## orthorhombic cesium magnesium gold sulfide (CsMgAuS2) (#67)
DD-r2SCANH with spin-orbit coupling results
computed bandgap energy: 3.67 eV

## monoclinic Sr2SiH (#11)
DFT (r2SCAN) results
computed bandgap energy: 0.67 eV

## monoclinic NaMnSi2O6 (#15)
DFT (r2SCAN) results
computed bandgap energy: 1.02 eV

## Na4SnS4 (P-421c)
r2SCANh results
computed bandgap energy: 3.28 eV
experimental value: Na4SnS4 (tetragonal, second modification): band gap = 3.25 eV

## CsKCoO3 (Cmcm)
r2SCAN+U results
computed bandgap energy: 0.90 eV

## hexagonal lutetium vanadium boride (LuV2B6) (#191)
DFT (r2SCAN) results
computed bandgap energy: 0.00 eV

## hexagonal SmHS (#187)
hybrid DFT (HSE06) results
remark: 4f levels left out
computed bandgap energy: 2.48 eV

## cubic titanium indium telluride (Ti6InTe) (#200)
DFT-PBE results
computed bandgap energy: 0.00 eV

## SrRh3Be2 (P6/mmm)
DFT (r2SCAN) results
computed bandgap energy: 0.00 eV

## cubic potassium telluride (K2Te) (#225)
r2SCANh results
computed bandgap energy: 3.06 eV

## orthorhombic lithium indium oxide (Li5InO4) (#69)
DFT (r2SCAN) results
computed bandgap energy: 2.59 eV

## tetragonal La2Ga2VO7F (#100)
r2SCAN+U results
computed bandgap energy: 1.17 eV

## Mg3ZnO4 (Pm-3m)
DFT (r2SCAN) results
computed bandgap energy: 3.05 eV

## Hf7Ge3O20 (Pban)
DFT (r2SCAN) results
computed bandgap energy: 4.96 eV

## monoclinic silver bismuth iodide (AgBiI4) (#10)
hybrid DFT (HSE06) results
computed bandgap energy: 1.86 eV
experimental value: AgBiI4 (rudorffite, hexagonal setting, R-3m): band gap = 1.72 eV (powder, UV-vis diffuse reflectance)

## KScO2 (R-3m)
hybrid DFT (HSE06) results
computed bandgap energy: 5.37 eV